Simulation summary

Ga₂IrRu₃Ca₄Si₂ (space group Fmm2); PBEsol; longitudinal wave speed cL in a polycrystal 4.356 km s⁻¹; polycrystalline shear wave velocity 2.489 km s⁻¹; Debye temperature from elastic constants 302.2 K
Ca₃PBr₃ (space group Pm-3m); PET-OMAD-S (machine-learned potential); longitudinal wave speed cL in a polycrystal 4.790 km s⁻¹; polycrystalline shear wave velocity 2.835 km s⁻¹; Debye temperature from elastic constants 308.4 K
ZnCdMgSe₂S (space group C2); PBEsol; longitudinal wave speed cL in a polycrystal 4.299 km s⁻¹; polycrystalline shear wave velocity 2.059 km s⁻¹; Debye temperature from elastic constants 238.2 K
rock-salt LiBr (space group Fm-3m); PET-OMAD-S (machine-learned potential); longitudinal wave speed cL in a polycrystal 3.894 km s⁻¹; polycrystalline shear wave velocity 2.287 km s⁻¹; Debye temperature from elastic constants 279.0 K [expt.: longitudinal speed of sound = 3.613 km/s (rock salt, 300 K, Hill average of single-crystal elastic constants, ultrasonic pulse), transverse speed of sound = 2.07 km/s (at 298 K), Debye temperature = 249 K (NaCl structure, 298 K, from elastic constants)]
BiSbIn₂O₆ (space group R3); PBEsol; longitudinal wave speed cL in a polycrystal 3.649 km s⁻¹; polycrystalline shear wave velocity 1.823 km s⁻¹; Debye temperature from elastic constants 249.7 K
Al₂Ga₂Ba₂Se₃S₅ (space group P1); PBEsol; longitudinal wave speed cL in a polycrystal 3.793 km s⁻¹; polycrystalline shear wave velocity 2.131 km s⁻¹; Debye temperature from elastic constants 238.0 K
MoYO₄ (space group C2/c); PBEsol; longitudinal wave speed cL in a polycrystal 6.721 km s⁻¹; polycrystalline shear wave velocity 3.539 km s⁻¹; Debye temperature from elastic constants 515.9 K
InTl₃Ba₄Sb₄ (space group Cm); r²SCAN; longitudinal wave speed cL in a polycrystal 2.877 km s⁻¹; polycrystalline shear wave velocity 1.642 km s⁻¹; Debye temperature from elastic constants 160.5 K
Ga₂InP₂As (space group Cm); PBEsol; longitudinal wave speed cL in a polycrystal 5.181 km s⁻¹; polycrystalline shear wave velocity 2.950 km s⁻¹; Debye temperature from elastic constants 345.3 K
Cu₂LiNaS₂ (space group Imm2); PBEsol; longitudinal wave speed cL in a polycrystal 4.676 km s⁻¹; polycrystalline shear wave velocity 2.393 km s⁻¹; Debye temperature from elastic constants 315.8 K
Sr₃Ra₃S₅O (space group Cm); PBEsol; longitudinal wave speed cL in a polycrystal 3.356 km s⁻¹; polycrystalline shear wave velocity 1.994 km s⁻¹; Debye temperature from elastic constants 215.0 K
Al₃InP₂SbAs (space group Cm); PBE0; longitudinal wave speed cL in a polycrystal 5.688 km s⁻¹; polycrystalline shear wave velocity 3.205 km s⁻¹; Debye temperature from elastic constants 366.5 K